At the LDA level, Cd1 Hg2 Te3 (C222) shows a lattice constant a of 6.446 Å, a lattice constant b of 19.33 Å, a lattice constant c of 6.444 Å, a density of 7.416 g/cm³ and a mean distance to the nearest neighbour of 2.787 Å.

According to rSCAN, yttrium dodecaboride (Fm-3m) (in the ZrB12 lattice) (remark: doubtful) has a density of states within about 0.4 eV of the Fermi level of 0.070 states/eV per atom.

At the PBE+U level, Ag2 Mn1 O4 Si1 (P-3m1) (biaxially strained by +4.5% in the (0001) plane) shows a net moment of 0.41 μB per atom.

At the PBE+D3(BJ) level, Mo1 Re1 S2 Se2 (P3m1) shows a volume of 18.2 Å³ per atom.

At the PBEsol level, Ge3 Ni2 Pt2 Si1 (Pm) ((010) in-plane biaxial strain of +3%, no out-of-plane cell relaxation) shows a calculated band gap of 0.00 eV.

At the PBE level, a sheet of Hf1 Se1 Te1 (isotropic in-plane strain of +4.8%) (remark: doubtful) shows an electron affinity of 4.70 eV.

At the HSE06@PBE level, Cd2 Mg1 O4 Sn1 (Amm2) (-2% uniaxial deformation along [010]) shows a calculated band gap of 1.08 eV.

At the HSE06@PBE level, Ga3AlN4 (P3m1) (-1% uniaxial strain along [0001]) shows a calculated band gap of 3.49 eV. Experiment gives Ga3AlN4 (alloy, P63mc) a band gap of 3.95 eV (film, 106 nm, 300 K, spectroscopic ellipsometry).

At the PET-OMAD-S+D3(BJ) (machine-learned potential) level, α-cesium lead tribromide shows a shear modulus (Hill average) of 8.51 GPa, a Young's modulus (Hill average) of 22.78 GPa, an elastic constant C11 of 59.48 GPa, an elastic constant C12 of 5.55 GPa, an elastic constant C44 of 2.89 GPa and a Poisson's ratio (Hill average) of 0.339. Experiment gives it a C44 of 2.45 GPa (at 420 K, by inelastic neutron scattering, on a single crystal). Experiment gives CsPbBr3 (Pnma) a Young's modulus of 15.8 GPa.

At the LDA level, C1 N5 Ta1 W5 (P3m1) (remark: doubtful: it includes the strain energy of another functional's geometry) shows an energy of formation of -0.27 eV per atom.

At the PBE+U level, Gd2Fe17C3 (R-3m) shows an energy of formation of -0.07 eV per atom.

According to LDA, Cd1 Mg3 S1 Se3 (R3m) (remark: without LO-TO splitting) has a top optical phonon of 326 cm⁻¹.

According to GFN1-xTB (tight binding), Ge1 Si2 (C2/m) ((001) in-plane biaxial strain of +3%, no out-of-plane cell relaxation) has a lowest optical phonon at the zone centre (negative if imaginary) of 92.19 cm⁻¹.

According to PBE, TaNbV (Imma) has an energy of formation of 0.02 eV per atom.

According to LDA, Mg3Ga2O5Cl2 (I4/mmm) has a calculated band gap of 1.74 eV.

According to PBEsol, Au3 Co3 O8 (R32) has a volume of 11.6 Å³ per atom.